Simulation summary

TaRh6Sb [I4/mmm] | r2SCAN | volume: 14.8 Å³ per atom
Zn2SiO4-III [Pnma], (210) surface | r2SCAN | ionization potential (IP): 7.30 eV
LiNbRu2 [Fm-3m, no. 225], (210) face | r2SCAN | E_surf: 2.29 J/m^2
Zn2SiO3Se [I4/mmm, no. 139] | r²SCAN+rVV10 | mass density: 4.22 g cm⁻³ | cohesive energy E_c: 4.74 eV per atom
Ba2ScCrN4 [P-1, no. 2] | r2SCAN | mass density: 5.22 g cm⁻³ | energy relative to competing phases: 132 meV atom⁻¹ | cohesive energy E_c: 5.04 eV per atom
Fe2IrBe [P4/nmm, no. 129] | r2SCAN | largest local moment: 2.81 μ_B | magnetization: 1.42 T | absolute DOS spin polarization at E_F: 34 % | magnetic energy difference ΔE = E_other − E_FM (lowest-energy other order): 20 meV per magnetic atom
Mn6Ga2Ge [C2/m, no. 12] | r2SCAN | mass density: 7.12 g cm⁻³ | energy relative to competing phases: 23 meV atom⁻¹ | cohesive energy E_c: 3.38 eV per atom | total density of states (TDOS) at E_F: 0.52 per eV per atom
CoGaNbS4 [Pm] | r²SCAN+rVV10 | ΔE_f: -0.91 eV per atom
BaFe4O7 [Pmmn] | r2SCAN | volume: 13.1 Å³ per atom; vs lab value: BaFe4O7 (P63/m): volume = 13.27 Å³/atom (diffraction)
Ta3CN [R3m] | r2SCAN | magnetic moment: 0.00 Bohr magnetons per atom
Mg3RhO6 [Ia-3, no. 206] | r2SCAN | compression modulus: 147 GPa
Y2AgNiO5 [Pbcm, no. 57] | r²SCAN+U | mass density: 5.40 g cm⁻³ | energy relative to competing phases: 169 meV atom⁻¹